Q: What does SCAN give for Th₂BiN₂ (I4/mmm) (at 2 GPa)?
A: The calculated bandgap energy is 0.00 eV.

Q: What does PET-OMat-S (machine-learned potential) give for Ge3Si (P-4m2) (+2% uniaxial strain along [001]) (remark: without LO-TO splitting)?
A: The top zone-centre optical mode is 380 cm^-1.

Q: What does PBEsol+D3(BJ) give for In₃AlN₄ (Pm) (-1.5% biaxial strain in the (001) plane)?
A: The directionally averaged hole effective mass (harmonic mean) is 0.208 m₀.

Task: estimate the r2SCAN+rVV10 result for Ruddlesden-Popper Sr2TiO4 (I4/mmm) (+1.5% biaxial strain in the (100) plane, other dimensions held).
Answer: calculated bandgap energy 2.37 eV
Experiment gives unstrained Sr2TiO4 (I4/mmm) a band gap of 3.52 eV (powder, 295 K, diffuse reflectance).

Task: estimate the GGA-PBE result for PtIrSi₂ (Pmn2₁) (+2% biaxial strain in the (001) plane, other dimensions held).
Answer: average DOS within approximately ±0.2 eV of the Fermi level 0.151 states/eV per atom, ΔE vs. the undeformed cell 16.32 meV/atom and average in-plane normal stress (+ tensile, − compressive) 8.239 GPa

Q: What does SevenNet-0 (machine-learned potential) give for NaThCuS3 (Cmcm)?
A: The heat of formation is -1.40 eV per atom.

Q: What does HSE06@PBE give for a two-dimensional structure of In₄SSe₅?
A: The calculated direct gap E_g,dir is 1.107 eV.

Task: estimate the r²SCAN result for Sn₆PbSi₃ (Cm) (-4.5% uniaxial strain along [100]).
Answer: average volume per atom 29.9 Å3/atom

Q: What does GGA-PBE give for rutile SnO2 (P42/mnm) (remark: doubtful)?
A: The mean electronic dielectric constant ε_∞ is 4.863.
In experiments on it, the electronic permittivity is 3.92 (rutile, low temperature).

Task: estimate the GGA-PBE result for Al₄PAs₂Sb (Cm).
Answer: calculated direct gap E_g,dir 0.960 eV

Q: What does PBE+D4 give for AlInGa₄P₄As₂ (Cm) (+2% biaxial strain in the (100) plane, other dimensions held)?
A: The electron band mass is 0.07 m₀.

Q: What does GGA-PBE give for a sheet of TaTe2?
A: The work function is 4.40 eV.

Task: estimate the SevenNet-l3i5 (machine-learned potential) result for SnSiO4 (C2).
Answer: G_VRH 15.50 GPa, VRH-averaged elastic modulus E 38.36 GPa, Hill-averaged Poisson ratio 0.237, polycrystalline longitudinal sound velocity 3.781 km s⁻¹, v_t (polycrystal) 2.218 km s⁻¹ and elastic-constant Debye temperature T_D 276.7 K

Q: What does GW (G₀W₀@PBE) give for InBN₂ (P3m1)?
A: The calculated bandgap energy is 1.61 eV.

Q: What does GGA-PBE give for HfO2 (P42/nmc) (+2% uniaxial strain along [001], other dimensions held) (remark: without LO-TO splitting)?
A: The top zone-centre optical mode is 656 cm^-1.
Experiment gives unstrained HfO2 (monoclinic, P21/c) a highest zone-centre phonon of 774 cm⁻¹ (highest Raman-active mode, Raman spectroscopy).

Task: estimate the r²SCAN result for zinc-blende cadmium selenide (F-43m) (at 2 GPa) (remark: without LO-TO splitting).
Answer: top zone-centre optical mode 174 cm^-1
Measurements on CdSe (zincblende, F-43m) at ambient pressure find a zone-centre TO phonon of 169 cm⁻¹ (300 K).

Q: What does LDA give for CdZnO₂ (Pmc2₁)?
A: The average volume per atom is 13.5 Å3/atom.

Task: estimate the GGA-PBEsol result for aluminum monosulfide (I4/mcm) (at 2 GPa).
Answer: average volume per atom 18.6 Å3/atom

Task: estimate the SevenNet-l3i5 (machine-learned potential) result for KNaVNbO₆ (Pmmm).
Answer: min. optical phonon freq. at Γ (imag. as negative) -512.1 cm^-1

Task: estimate the LDA result for BaZrGe₂ (Pmn2₁) (+2% uniaxial strain along [010], other dimensions held).
Answer: average DOS within approximately ±0.2 eV of the Fermi level 0.608 states/eV per atom, ΔE vs. the undeformed cell 3.297 meV/atom and uniaxial stress (tension positive) 2.344 GPa

Q: What does SevenNet-0 (machine-learned potential) give for zinc telluride (-1% biaxial strain in the (001) plane)?
A: The ΔE vs. the undeformed cell is 0.851 meV/atom and the average in-plane normal stress (+ tensile, − compressive) is -0.463 GPa.

Q: What does GGA-PBEsol give for CoPd (R-3m) (+1% uniaxial strain along [0001])?
A: The average DOS within approximately ±0.2 eV of the Fermi level is 1.099 states/eV per atom, the mean Fermi speed is 3.556 10⁵ m/s, the spin polarization near the Fermi level is -73.24 %, the highest spin magnetic moment among all atomic sites is 1.887 μB, the ΔE vs. the undeformed cell is 1.238 meV/atom and the uniaxial stress (tension positive) is 3.233 GPa.
Measurements on unstrained CoPd (phase not stated) find an ordered moment of 1.97 μB (for Co, neutron diffraction).

Task: estimate the EAM (force field) result for Fe₇Ni (C2/m) (-0.8% uniaxial strain along [100]).
Answer: ΔE vs. the undeformed cell 0.829 meV/atom and uniaxial stress (tension positive) -2.920 GPa

Task: estimate the PBE+D3(BJ) result for PtNiSe₂ (R3m) (on the lattice of PtNiTe2).
Answer: mean nearest-neighbour distance 2.451 Å and mean Se-site bond distance (CN = 3) 2.451 Å